DFT results

Formula	Symmetry	System	Functional	Remark	Result	experiment
Sn2GeSiO8	Cmm2	-1% biaxial strain in the (001) plane	rigid-ion Morse (force field)	-	atomic volume 10.2 Å3/atom	-
HfPtSi	Pnma	-	r2SCAN	-	atomic volume 16.0 Å3/atom	volume = 15.91 Å³/atom (diffraction)
Ni8GeSi3	Pm	-	PBEsol	-	mean density of states in a window of roughly ±0.4 eV centred on E_F 0.428 states/eV per atom	-
Sr2PdO3	Immm	+2% uniaxial strain along [001], other dimensions held	PBEsol	-	strain energy per atom 4.261 meV atom⁻¹; σ_uniaxial (tensile > 0) 4.691 GPa	-
Sn2KAsBr2	P-6m2	-	PET-MAD-S 1.6 (machine-learned potential)	-	atomic volume 31.0 Å3/atom	-
Li4NH	I41/a	+2% biaxial strain in the (100) plane	revPBE+D3(BJ)	-	electron effective mass m* 0.60 m_e	-
PbCsIClBr	Pmmm	[010]–[100] shear strain: +4.5%	PBEsol	-	mean NN distance 3.137 Å; minimum first-shell coordination distance d_min of Cl 2.802 Å; distance from chlorine to the furthest atom in its first coordination sphere 2.802 Å	-
Sn (elemental tin)	I-43d	-	PBEsol	-	atomic volume 26.8 Å3/atom	Sn (I41/amd): volume = 27.05 Å³/atom (diffraction)
Tl3ClBr2	P-6m2	-2.4% (0001) biaxial strain	rSCAN	-	hole conductivity effective mass (directional harmonic mean) 0.428 m_e	-
Nb3TaN4	P-6m2	-1.5% uniaxial deformation along [0001]	PW91	-	mean density of states in a window of roughly ±0.2 eV centred on E_F 0.103 states/eV per atom	-
NbTaNaKO6	Pmmm	-1.6% (100) biaxial strain	MACE-MPA-0 (machine-learned potential)	-	atomic volume 12.7 Å3/atom	-
BaK2GeO4	C2	same cell size and shape as K2PbGeO4	LDA	-	electron effective mass m* 0.41 m_e	-
ZnBa2TeO6	Fm-3m	-2% (001) biaxial strain	PBE	-	atomic volume 14.4 Å3/atom	-
In4GaAlP6	P3m1	-	PBEsol	-	speed of sound (shear waves, polycrystal) 2.854 km/s; Debye temperature from elastic constants 330.1 K	-
ScIn2GaN4	P3m1	at 10 GPa	PBE	-	a-axis lattice constant 3.402 Å; unit-cell parameter c 10.96 Å; crystallographic density D_x 6.051 g/cm3; mean NN distance 2.033 Å; minimum first-shell coordination distance d_min of Ga 1.918 Å; distance from gallium to the furthest atom in its first coordination sphere 2.035 Å	-
cubic WLiO3	Pm-3m	-	PBEsol	without LO-TO splitting	top zone-centre optical mode 713 1/cm	-